Simulation summary

| crystal | space group | system | theory | remark | bulk modulus B_0 [GPa] | experiment |
|---|---|---|---|---|---|---|
| NbRh3 | Pm-3m | - | RPBE | - | 238 | - |
| LaNiO2 | P4/mmm | - | DFT-r2SCAN | - | 159 | - |
| Mn3O4 | I41/amd | - | vdW-DF2 | - | 112 | bulk modulus = 137 GPa (hausmannite, powder, isothermal, pressure derivative assumed 4, static compression) |
| chalcopyrite CdSnAs2 | I-42d | - | BEEF-vdW | - | 44 | - |
| cubic cadmium sulphide | F-43m | - | revPBE | - | 49 | CdS (P63mc): bulk modulus = 60.7 GPa |
| rock-salt EuSe | Fm-3m | - | r2SCAN0 | - | 46 | bulk modulus = 52 GPa (298 K) |
| rutile magnesium fluoride | P42/mnm | geometry: r2SCAN | RPA | - | 102 | bulk modulus = 101.9 GPa (298 K, ultrasonic pulse superposition) |
| rock-salt strontium selenide | Fm-3m | - | r2SCAN+D4 | - | 46 | bulk modulus = 45 GPa (powder, high-pressure X-ray diffraction) |
| tetragonal PWO | - | geometry: r2SCAN | AFQMC, under hydrostatic pressure | in a supercell of 12 atoms, carried to the infinite crystal by the RPA | 73 | bulk modulus = 67 GPa |
| α-quartz-type gallium orthoarsenate | - | - | HSE06+D3 | - | 38 | - |
| 2H-molybdenum diselenide | - | - | HSE06+D3 | - | 69 | bulk modulus = 45.7 GPa (2H, high-pressure X-ray diffraction) |
| alpha-cesium chloride | Pm-3m | - | vdW-DF2 | - | 18 | bulk modulus = 18.27 GPa (CsCl structure, 298 K, from single-crystal elastic constants) |